DFT results

cubic ZrCaO3 by BLYP → heat of formation -3.29 eV/atom [experimental value: ZrCaO3 (Pnma): formation enthalpy = -1766.9 kJ/mol (298 K)]
Cu3KS2 (C2/m, No. 12) by HSEsol → theoretical smallest valence-to-conduction band separation at the same k-point 1.56 eV [experimental value: band gap = 1.46 eV (powder, UV-vis absorption)]